formula  symmetry  measured  functional  result
cubic K2TeBr6  Fm-3m  K2TeBr6 (P21/c): optical gap 2.17 eV (optical)  HSE06 hybrid DFT  theoretical E_g^dir 2.73 eV; theoretical band gap with SOC 2.28 eV; theoretical min. direct gap (incl. SOC) 2.62 eV
tundrite Na₂Ce₂TiSiO₆(CO₃)₂  -  -  HSE06 hybrid DFT  theoretical E_g^dir 3.17 eV
Sr₆ScAl(BO₃)₆  R3̄  -  GW (G0W0 from r2SCAN)  theoretical E_g^dir 8.22 eV; quasiparticle renormalization factor Z at the VBM 0.80; Z(CBM) 0.86; theoretical band gap with SOC 8.17 eV; theoretical min. direct gap (incl. SOC) 8.21 eV
GaS  R-3m  GaS (3-layer polytype, R-3m): band gap 2.55 eV (film, room-temperature photoluminescence)  HSE06 hybrid DFT  theoretical E_g^dir 2.59 eV; theoretical band gap with SOC 2.41 eV
LiLaCd2O4  Cmcm  -  HSE06 hybrid DFT  theoretical E_g^dir 3.10 eV; theoretical band gap with SOC 3.08 eV
Ce2PuN4  Pbam  -  r2SCAN meta-GGA  theoretical E_g^dir 0.17 eV; theoretical band gap with SOC 0.12 eV
Rb₂NaMoF₆  Fm3̄m  -  GW (G0W0 from r2SCAN)  theoretical E_g^dir 6.50 eV; theoretical band gap with SOC 6.27 eV; magnitude of the valence-band-edge exchange splitting 4.82 eV; abs(E_CBM↑ − E_CBM↓) 0.15 eV; quasiparticle renormalization factor Z at the VBM 0.82; Z(CBM) 0.89
Cu2Ge3O8  C2/m  -  HSE06 hybrid DFT  theoretical E_g^dir 3.76 eV